With r2SCAN, we obtain for Ag10Cu2Sn3Sb in Pm a lattice parameter a of 6.019 angstrom, a b-axis lattice constant of 4.708 angstrom, a unit-cell parameter c of 10.28 angstrom, a volumetric mass density of 9.598 g/cc, a mean nearest-neighbour distance of 2.869 angstrom and a β (conventional cell) of 90.24 deg. With PBE+D3(BJ), we obtain for TiSn2S3Se3 in P3m1 (-2.4% uniaxial strain along [1-100]) a lattice parameter a of 3.601 angstrom, a unit-cell parameter c of 17.68 angstrom, a volumetric mass density of 5.097 g/cc and an average Poisson strain of 0.639 %. Calculations on tetragonal SnMgO2 in P4mm with PBE+D3(BJ) yield a lattice parameter a of 3.865 angstrom, a unit-cell parameter c of 4.577 angstrom, a volumetric mass density of 4.251 g/cc, a mean nearest-neighbour distance of 2.055 angstrom, a shortest center-to-vertex distance in the O coordination polyhedron of 2.001 angstrom and a longest O–X distance (X = first-shell neighbor) of 2.220 angstrom. Calculations on orthorhombic IrTbSi2 in Immm (-3% uniaxial strain along [100]) with PBE yield a lattice parameter a of 4.081 angstrom, a b-axis lattice constant of 8.648 angstrom, a unit-cell parameter c of 16.01 angstrom, a volumetric mass density of 9.574 g/cc, a mean nearest-neighbour distance of 2.533 angstrom and a shortest center-to-vertex distance in the Si coordination polyhedron of 2.371 angstrom. With PBE+D3(BJ), we obtain for rhombohedral SnCdS2 in R3m (-0.75% uniaxial strain along [1-100]) a lattice parameter a of 4.044 angstrom, a unit-cell parameter c of 22.60 angstrom, a volumetric mass density of 4.571 g/cc, a mean nearest-neighbour distance of 2.542 angstrom, a shortest center-to-vertex distance in the Cd coordination polyhedron of 2.450 angstrom and a longest Cd–X distance (X = first-shell neighbor) of 2.451 angstrom. With PBEsol, we obtain for monoclinic CSi2N4 in P21/m (+2% uniaxial strain along [010]) a lattice parameter a of 7.181 angstrom, a b-axis lattice constant of 2.812 angstrom, a unit-cell parameter c of 7.255 angstrom, a volumetric mass density of 3.227 g/cc, a mean nearest-neighbour distance of 1.582 angstrom and a shortest center-to-vertex distance in the Si coordination polyhedron of 1.714 angstrom. Calculations on SnSiO4 in P21 (-1.6% biaxial strain in the (100) plane) with PBE yield a lattice parameter a of 7.694 angstrom, a b-axis lattice constant of 7.466 angstrom, a unit-cell parameter c of 7.476 angstrom, a volumetric mass density of 3.260 g/cc, a mean nearest-neighbour distance of 1.743 angstrom and a shortest center-to-vertex distance in the Si coordination polyhedron of 1.625 angstrom. Calculations on wurtzite MgSe (+1.5% biaxial strain in the (11-20) plane) with PBEsol yield a lattice parameter a of 4.251 angstrom, a unit-cell parameter c of 6.883 angstrom, a volumetric mass density of 3.234 g/cc, a mean nearest-neighbour distance of 2.577 angstrom, a shortest center-to-vertex distance in the Se coordination polyhedron of 2.577 angstrom and a longest Se–X distance (X = first-shell neighbor) of 2.592 angstrom. Experiment gives unstrained MgSe (hexagonal, P63mc) a = 4.145, c = 6.723 Å. Experiment gives unstrained MgSe (phase not stated) a density of 4.21 g/cm³. Calculations on tetragonal Co3Ru3TiTa in P4mm (-2% biaxial strain in the (001) plane) with r2SCAN yield a lattice parameter a of 3.650 angstrom, a unit-cell parameter c of 7.634 angstrom, a volumetric mass density of 11.58 g/cc, a mean nearest-neighbour distance of 2.558 angstrom, a shortest center-to-vertex distance in the Co coordination polyhedron of 2.534 angstrom and a longest Co–X distance (X = first-shell neighbor) of 2.677 angstrom. With PBE, we obtain for 2H-AlP (+1% uniaxial strain along [1-100]) a lattice parameter a of 3.914 angstrom, a unit-cell parameter c of 6.371 angstrom, a volumetric mass density of 2.292 g/cc, a mean nearest-neighbour distance of 2.385 angstrom, a shortest center-to-vertex distance in the P coordination polyhedron of 2.385 angstrom and a longest P–X distance (X = first-shell neighbor) of 2.393 angstrom. When unstrained AlP (cubic, F-43m) is measured, the density is 2.4 g/cm³ (300 K). Calculations on orthorhombic Ca2Si in Pnma with PBEsol yield a lattice parameter a of 7.458 angstrom, a b-axis lattice constant of 4.787 angstrom, a unit-cell parameter c of 8.933 angstrom, a volumetric mass density of 2.254 g/cc, a mean nearest-neighbour distance of 2.998 angstrom and a shortest center-to-vertex distance in the Ca coordination polyhedron of 2.955 angstrom. In experiments on Ca2Si (Pnma), a = 7.691, b = 4.817, c = 9.048 Å (powder, diffraction, on the paper's own axes) and the density is 2.17 g/cm³ (PbCl2 type). Calculations on tetragonal Bi2O2BrI in P4mm with PBE+D3(BJ) yield a lattice parameter a of 3.967 angstrom, a unit-cell parameter c of 8.651 angstrom, a volumetric mass density of 8.011 g/cc and a mean nearest-neighbour distance of 2.656 angstrom.